{"compound": "Sn7Ge4Si", "space_group": "P3m1", "method": "GFN1-xTB (tight binding)", "remark": "without LO-TO splitting", "highest phonon wavenumber at q = 0 (without LO–TO splitting) [cm-1]": 266}
{"compound": "NOIF₄", "space_group": "I4cm", "system": "external pressure of 3 GPa", "method": "HSE06+D3", "remark": "without LO-TO splitting", "highest phonon wavenumber at q = 0 (without LO–TO splitting) [cm-1]": 2470}
{"compound": "ordered Ga₀.₅Al₀.₅BSb₂", "space_group": "Pmm2", "system": "(001)-plane biaxial strain: +2%", "method": "optPBE-vdW", "remark": "without LO-TO splitting", "highest phonon wavenumber at q = 0 (without LO–TO splitting) [cm-1]": 478}
{"compound": "SnSi7", "space_group": "P-4m2", "system": "+1.2% biaxial strain in the (001) plane", "method": "DFT-PBEsol", "remark": "without LO-TO splitting", "highest phonon wavenumber at q = 0 (without LO–TO splitting) [cm-1]": 474}
{"compound": "ordered Mg₀.₂₅Hg₀.₂₅Zn₀.₅S", "space_group": "P4̄m2", "method": "HISS", "remark": "without LO-TO splitting", "highest phonon wavenumber at q = 0 (without LO–TO splitting) [cm-1]": 394}
{"compound": "titanium iridium germanide (TiIrGe)", "space_group": "F4̄3m", "method": "PET-MAD-S 1.6 (machine-learned potential)", "remark": "without LO-TO splitting", "highest phonon wavenumber at q = 0 (without LO–TO splitting) [cm-1]": 223}
{"compound": "lutetium carbide (Lu₄C₃)", "space_group": "I4̄3d", "method": "DFT-PBEsol", "remark": "without LO-TO splitting", "highest phonon wavenumber at q = 0 (without LO–TO splitting) [cm-1]": 554}
{"compound": "2H-tungsten diselenide", "system": "(0001)-plane biaxial strain: +2.25%, cell clamped out of plane", "method": "r²SCAN+D3(BJ)", "remark": "without LO-TO splitting", "highest phonon wavenumber at q = 0 (without LO–TO splitting) [cm-1]": 303, "experiment": "unstrained WSe2 (P63/mmc): highest zone-centre phonon 310 cm⁻¹ (resonant Raman scattering)"}
{"compound": "Zr-Co compound Zr₂Co", "space_group": "I4/mcm", "method": "EAM (force field)", "remark": "doubtful: it relaxed to a cell whose proportions differ from the given one's by over 8%; without LO-TO splitting", "highest phonon wavenumber at q = 0 (without LO–TO splitting) [cm-1]": 267}
{"compound": "Rh3Ag2Sb", "space_group": "P-3m1", "method": "DFT-PBEsol", "remark": "without LO-TO splitting", "highest phonon wavenumber at q = 0 (without LO–TO splitting) [cm-1]": 216}
{"compound": "Ru2CuAl", "space_group": "Fm-3m", "method": "HISS", "remark": "without LO-TO splitting", "highest phonon wavenumber at q = 0 (without LO–TO splitting) [cm-1]": 335}
{"compound": "Mg-Cu-Al compound MgCuAl", "space_group": "I4mm", "method": "DFT-PBEsol", "remark": "without LO-TO splitting", "highest phonon wavenumber at q = 0 (without LO–TO splitting) [cm-1]": 283}
{"compound": "GeScSbSe", "space_group": "P3m1", "method": "rVV10", "remark": "without LO-TO splitting", "highest phonon wavenumber at q = 0 (without LO–TO splitting) [cm-1]": 276}
{"compound": "IrPd7", "space_group": "Fm-3m", "method": "DFT-PBEsol", "remark": "without LO-TO splitting", "highest phonon wavenumber at q = 0 (without LO–TO splitting) [cm-1]": 242}
{"compound": "SnGeIn₂S₅", "space_group": "R3m", "method": "r²SCAN+rVV10", "remark": "without LO-TO splitting", "highest phonon wavenumber at q = 0 (without LO–TO splitting) [cm-1]": 315}
{"compound": "zincblende magnesium selenide", "method": "DFT (LDA)", "remark": "without LO-TO splitting", "highest phonon wavenumber at q = 0 (without LO–TO splitting) [cm-1]": 279}
{"compound": "Sc-Ti-Ir compound Sc₃TiIr₄", "space_group": "P4/mmm", "method": "DFT-PBEsol", "remark": "without LO-TO splitting", "highest phonon wavenumber at q = 0 (without LO–TO splitting) [cm-1]": 341}
{"compound": "hexagonal molybdenum phosphide", "system": "(112̄0)-plane biaxial strain: +1.5%", "method": "DFT (r2SCAN)", "remark": "without LO-TO splitting", "highest phonon wavenumber at q = 0 (without LO–TO splitting) [cm-1]": 398, "experiment": "unstrained MoP (P-6m2): highest zone-centre phonon 409 cm⁻¹ (single crystal, Raman at room temperature)"}
{"compound": "yttrium zirconium nitride (YZr₂N₃)", "space_group": "I4/mmm", "system": "(001)-plane biaxial strain: +1%, cell clamped out of plane", "method": "DFT-PBEsol", "remark": "without LO-TO splitting", "highest phonon wavenumber at q = 0 (without LO–TO splitting) [cm-1]": 509}
{"compound": "ordered Cs₀.₂₅Rb₀.₅K₀.₂₅F", "space_group": "Imm2", "system": "at the lattice parameters of CsRb₂AgF₄", "method": "DFT (r2SCAN)", "remark": "without LO-TO splitting", "highest phonon wavenumber at q = 0 (without LO–TO splitting) [cm-1]": 338}
{"compound": "TiPt5P", "space_group": "P4/mmm", "system": "+2.25% shear strain between [110] and [001]", "method": "DFT (r2SCAN)", "remark": "without LO-TO splitting", "highest phonon wavenumber at q = 0 (without LO–TO splitting) [cm-1]": 350}
{"compound": "TaSi2C3", "space_group": "P3m1", "system": "+2% uniaxial strain along [0001]", "method": "MACE-MPA-0 (machine-learned potential)", "remark": "without LO-TO splitting", "highest phonon wavenumber at q = 0 (without LO–TO splitting) [cm-1]": 706}
{"compound": "Rh2PtInB", "space_group": "P4/mmm", "method": "MACE-MPA-0 (machine-learned potential)", "remark": "without LO-TO splitting", "highest phonon wavenumber at q = 0 (without LO–TO splitting) [cm-1]": 564}
{"compound": "ordered In₀.₅Ga₀.₅Te", "space_group": "P3m1", "system": "(0001)-plane biaxial strain: -2.4%", "method": "rVV10", "remark": "without LO-TO splitting", "highest phonon wavenumber at q = 0 (without LO–TO splitting) [cm-1]": 236}
{"compound": "AgNi2AlO4", "space_group": "I-42m", "system": "on the lattice of AgZn2AlO4", "method": "PET-OMat-S (machine-learned potential)", "remark": "without LO-TO splitting", "highest phonon wavenumber at q = 0 (without LO–TO splitting) [cm-1]": 694}
{"compound": "scandium indium telluride (ScInTe₂)", "space_group": "P6₃/mmc", "method": "MACE-MPA-0 (machine-learned potential)", "remark": "without LO-TO splitting", "highest phonon wavenumber at q = 0 (without LO–TO splitting) [cm-1]": 233}
{"compound": "GaAlB2As4", "space_group": "Amm2", "method": "DFT (r2SCAN)", "remark": "without LO-TO splitting", "highest phonon wavenumber at q = 0 (without LO–TO splitting) [cm-1]": 613}
{"compound": "hcp palladium", "method": "vdW-DF-cx", "remark": "without LO-TO splitting", "highest phonon wavenumber at q = 0 (without LO–TO splitting) [cm-1]": 217}
{"compound": "monoclinic silver carbonate", "system": "external pressure of 5 GPa", "method": "hybrid DFT (HSE06)", "remark": "without LO-TO splitting", "highest phonon wavenumber at q = 0 (without LO–TO splitting) [cm-1]": 1594}
{"compound": "Sr5Mg", "space_group": "P4/mmm", "method": "DFT-PBEsol", "remark": "without LO-TO splitting", "highest phonon wavenumber at q = 0 (without LO–TO splitting) [cm-1]": 167}
{"compound": "La₂Ba₂S₃OCl₂", "space_group": "Pm", "method": "DFT-PBEsol", "remark": "without LO-TO splitting", "highest phonon wavenumber at q = 0 (without LO–TO splitting) [cm-1]": 375}
{"compound": "Ga3AlAs2Sb2", "space_group": "Pmm2", "method": "hybrid DFT (HSE06)", "remark": "without LO-TO splitting", "highest phonon wavenumber at q = 0 (without LO–TO splitting) [cm-1]": 359}